[PET-OMAD-S (machine-learned potential)] delta′-Ti2N: mean atomic volume = 12.3 Å³/atom [observed: volume = 12.58 Å³/atom (diffraction)]
[DFT-PBE] C14 Laves phase KAu2 [P63/mmc]: mean atomic volume = 23.8 Å³/atom [observed: volume = 22.34 Å³/atom (diffraction)]
[DFT (LDA)] rhombohedral BiSb7Te12 [R3m]: mean atomic volume = 31.2 Å³/atom
[DFT (LDA)] Cs2TeI6 [Fm-3m]: mean atomic volume = 41.5 Å³/atom
[DFT-PBEsol] monoclinic HfTa4C5 [C2/m]: mean atomic volume = 11.2 Å³/atom
[PET-OMAD-S (machine-learned potential)] cubic Se [Pm-3m]: mean atomic volume = 21.6 Å³/atom [observed: Se (P21/c): volume = 28.47 Å³/atom (173 K, diffraction)]
[MACE-MPA-0 (machine-learned potential)] CuPt-type GaAs0.5Sb0.5: mean atomic volume = 26.8 Å³/atom
[PET-MAD-S 1.6 (machine-learned potential)] rhombohedral CsBrF6 [R-3]: mean atomic volume = 17.8 Å³/atom [observed: volume = 17.48 Å³/atom (diffraction)]
[DFT-PBE] tetragonal CeO2 [I41/amd]: mean atomic volume = 18.3 Å³/atom [observed: CeO2 (Fm-3m): volume = 13.19 Å³/atom (295 K, diffraction)]
[SevenNet-l3i5 (machine-learned potential)] TiTaAlC [P-3m1]: mean atomic volume = 14.3 Å³/atom
[DFT-r2SCAN] cubic C [Fd-3m]: mean atomic volume = 5.6 Å³/atom [observed: volume = 5.67 Å³/atom (283 K, diffraction)]
[revPBE+D3(BJ)] monoclinic Cd5HgS3Se3 [Pm]: mean atomic volume = 26.9 Å³/atom